Simulation summary

RuTiSi [Pnma], Sb atom occupying a Si lattice site (SbSi), 25% Sb doping / HISS / density of states N(E) averaged over approximately E_F ± 0.4 eV: 0.312 states/eV per atom
Ga4ZnCu3Ca2 [P-4m2], neutral Ca on the Ga site (CaGa) (site 2 of 3), 30-atom supercell / HSE06 / density of states N(E) averaged over approximately E_F ± 0.4 eV: 0.337 states/eV per atom
Rh4TiCa2As3 [P-4m2], neutral Rh on the As site (RhAs) (5-fold site), 30-atom supercell / BEEF-vdW / density of states N(E) averaged over approximately E_F ± 0.4 eV: 0.618 states/eV per atom
Sc2PBi [R3m], neutral P-on-Bi antisite, 28-atom cell / r²SCAN / density of states N(E) averaged over approximately E_F ± 0.4 eV: 0.596 states/eV per atom
TaW4N5 [P-6m2] / r²SCAN+SOC / density of states N(E) averaged over approximately E_F ± 0.4 eV: 0.450 states/eV per atom
RhZnSb [F-43m] / optB88-vdW / density of states N(E) averaged over approximately E_F ± 0.4 eV: 0.561 states/eV per atom
In3Zr5 [P6_3/mcm] / r²SCAN+SOC / density of states N(E) averaged over approximately E_F ± 0.4 eV: 0.967 states/eV per atom
BiAg3Ca4 [R-3m], neutral Bi on the Ca site (BiCa) (next to 5 Ag, 3 Bi and 6 Ca), 32-atom supercell / PBEsol / density of states N(E) averaged over approximately E_F ± 0.4 eV: 0.492 states/eV per atom
L12 Pt3Cr [Pm-3m] / LDA / density of states N(E) averaged over approximately E_F ± 0.4 eV: 1.100 states/eV per atom / near-E_F spin polarization: 59.20 % / maximum local spin moment: 2.987 μ_B; vs measured: ordered moment 2.88 μB (for Cr, polarized neutron diffraction)
Zn4Au3MgBa2 [P-4m2], Mn atom occupying a Mg lattice site (MnMg), 1 out of 4 / r²SCAN / density of states N(E) averaged over approximately E_F ± 0.4 eV: 0.502 states/eV per atom / near-E_F spin polarization: -4.49 % / total spin moment m_s of the cell: 3.992 μ_B / maximum local spin moment: 4.326 μ_B
In3AgY3Ge2 [P31m], neutral In vacancy (VIn), 27-atom supercell / PBEsol / density of states N(E) averaged over approximately E_F ± 0.4 eV: 0.495 states/eV per atom
In8AgCa2 [P4/mmm], Ge atom occupying an In lattice site (GeIn) (site 2 of 3), 1 out of 32 / r²SCAN+SOC / density of states N(E) averaged over approximately E_F ± 0.4 eV: 0.406 states/eV per atom
MoLaRa2O6 [I4/mmm], F atom occupying an O lattice site (FO), 1 out of 18 / PBEsol / density of states N(E) averaged over approximately E_F ± 0.4 eV: 0.457 states/eV per atom
TiZr4HfN6 [P3m1], neutral Zr vacancy (VZr) (site 2 of 4), 36-atom supercell / r²SCAN / density of states N(E) averaged over approximately E_F ± 0.4 eV: 0.312 states/eV per atom
SnTe3 [P4/mmm] / r²SCAN / density of states N(E) averaged over approximately E_F ± 0.4 eV: 0.458 states/eV per atom
SnInMg14 [P4/mmm], Ag atom occupying a Mg lattice site (AgMg) (site 2 of 5), 1 out of 28 / HSE06 / density of states N(E) averaged over approximately E_F ± 0.4 eV: 0.337 states/eV per atom